Calculated properties

r2SCAN predicts that BaCoOS (space group Cmcm) has a theoretical band gap of 1.30 eV. Experimentally, it has a band gap of 1.3 eV (single crystal, 295 K, optical conductivity from reflectance).

r2SCAN+U gives α-sodium manganese dioxide (space group C2/m, No. 12) an isochoric specific heat at 298 K of 0.717 J/(g K).

r2SCAN+rVV10 predicts that NaLaSe2 (space group R-3m) has a highest mode slope of 4.4 cm-1/GPa, a highest mode Gruneisen parameter of 0.88, a least Gruneisen parameter of modes from 50 cm-1 of 0.88 and a bulk modulus of 37 GPa.

r2SCAN gives yttrium nickel germanide (YNi6Ge4) (space group P-6m2, No. 187) a plasma energy of 3.1 eV, a root mean square Fermi speed of 0.29 ×10⁶ m/s, a coupling weighted logarithmic mean phonon energy of 16 meV, a coupling weighted root mean square phonon energy of 20 meV, a lambda times mean square phonon energy of 130 meV² and a phonon energy below which half of lambda lies of 18 meV.

HSE06 gives conduction-band electrons in holmium phosphide (space group Fm-3m, No. 225) a Seebeck coefficient at 900 K (doping 1e+18 per cm³) of -13 μV/K, a Seebeck coefficient at 900 K (doping 1e+19 per cm³) of -14 μV/K, a Seebeck coefficient at 900 K (doping 1e+20 per cm³) of -19 μV/K and a Seebeck coefficient at 900 K (doping 1e+21 per cm³) of -42 μV/K.

r2SCAN gives YGa2 (space group P6/mmm) a vibrational free energy (50 K) of 27 meV/atom, a vibrational free energy (100 K) of 22 meV/atom, a vibrational free energy (200 K) of 0.0 meV/atom, a vibrational free energy (298 K) of -33 meV/atom, a vibrational free energy (600 K) of -177 meV/atom and a vibrational free energy (1000 K) of -428 meV/atom.

r2SCAN+rVV10 gives strontium magnesium antimonide (Sr2MgSb2) (space group Cmc21, No. 36) a mean on site force constant (Sr) of 62 N/m, a mean on site force constant (Mg) of 70 N/m and a mean on site force constant (Sb) of 83 N/m.

r2SCAN+rVV10 and r2SCAN gives CaPO3F·2H2O (space group P-1, No. 2) an electron Frohlich coupling of 2.68, an electron polaron binding of 191 meV, an electron polaron mass of 0.91 m_e, a hole Frohlich coupling of 10.2 and a mean longitudinal polar phonon of 69 meV.